Calculated properties

Crystal & Symmetry & Case & experimental value & Method & Remark & Result \\
\hline
WSeTe & - & ultrathin sheet & - & HSE & doubtful & conduction band minimum below the vacuum level 3.70 eV \\
bcc antimony & - & - & Sb (R-3m): volume = 30.20 Å³/atom (diffraction) & r²SCAN+D4 & - & volume per atom 26.4 Å^3/atom \\
CdAl$_{4}$ & R$\bar{3}$m & - & - & GGA-PBEsol & - & volume per atom 17.4 Å^3/atom \\
InSbPAs & Pmm2 & - & - & PET-OMAD-S (machine-learned potential) & - & volume per atom 22.2 Å^3/atom \\